Computed values

| Formula | Symmetry | System | Method | Remark | Result | experiment |
|---|---|---|---|---|---|---|
| Ta3In | Pm-3n | Cd on the In site (CdIn), 1 out of 8 | GGA-PBEsol | - | substitutional energy 0.62 eV | - |
| CaNiPN | P4/nmm | (100) surface, d_slab = 9.0 Å | GGA-PBEsol | - | specific surface energy 1.44 J/m² | - |
| SrRuFeO6 | P312 | Mn substituting for Fe, 1 in 6 | r2SCAN meta-GGA | doubtful | substitutional energy -1.63 eV | - |
| CaMnFeGe2 | I-4m2 | (100) surface, d_slab = 7.7 Å | DFT-LDA | doubtful: it includes the strain energy of another functional's geometry | specific surface energy 1.72 J/m² | - |
| SrMgPt2Zn | I-4m2 | Y on the Sr site (YSr), 1 out of 5 | WC | - | N(E) within ~0.4 eV of EF 0.372 states/eV per atom | - |
| PtCoO2 | R-3m | - | r2SCAN meta-GGA | - | theoretical band gap Eg 0.00 eV | band gap 0 eV (delafossite 3R, metallic, no gap) |
| CuInHfSe4 | Imma | neutral vacant In site (VIn), 28 atoms per supercell, pure elements as reference | r2SCAN meta-GGA | - | defect formation energy 3.19 eV | - |
| HfZr3Bi4 | Pmmn | neutral Hf antisite on the Zr site (HfZr) (next to 6 Bi, 2 Hf and 2 Zr), calculated in a cell of 32 atoms | BEEF-vdW | - | N(E) within ~0.4 eV of EF 0.609 states/eV per atom | - |
| Fe7Co | I4/mmm | (100) surface, d_slab = 7.9 Å | r2SCAN meta-GGA | - | work function φ 4.89 eV | - |
| W7Ni6 | R-3m | - | PET-OMat-S (machine-learned potential) | - | B0 256 GPa | - |
| Mg2Co3Ga | P6_3/mmc | - | PET-OMat-S (machine-learned potential) | - | elastic tensor component C44 46.00 GPa; νH 0.316; speed of sound (longitudinal, polycrystalline) 5.415 km s⁻¹; transverse elastic wave velocity in the polycrystal 2.807 km s⁻¹; Debye temperature derived from elastic moduli 388.4 K | - |
| ScNbO4 | C2/c | (010) surface, d_slab = 5.2 Å | HSE06 hybrid DFT | doubtful: the cells may differ in a second way, such as a distortion that only some of them made, so their differences needn't come from the stated change | theoretical min. direct gap 5.228 eV | bulk ScNbO4 (monoclinic wolframite-type, P2/c): band gap 4.8 eV (powder, UV-vis diffuse reflectance) |
| PtZnIn | F-43m | (110) surface, d_slab = 4.3 Å | HSE12s+SOC | - | N(E) within ~0.2 eV of EF 0.300 states/eV per atom | - |
| Cs2TeO2F4 | C2/m | - | HSE06 hybrid DFT | - | unit-cell edge length a 11.08 Å; unit cell dimension b 6.347 Å; unit cell dimension c 5.217 Å; ρ 4.547 g/cm^3; average nearest-neighbor distance 2.174 Å; cell angle beta (conventional cell) 93.38 ° | - |
| hexagonal WSi2 | - | Br on the Si site (BrSi), 1 out of 18 | HSE06 hybrid DFT | doubtful: it includes the strain energy of another functional's geometry | substitutional energy 6.14 eV | - |
| CrNiF6 | R-3 | O on the F site (OF), 1 out of 24 | GGA-PBEsol | - | substitutional energy 1.25 eV | - |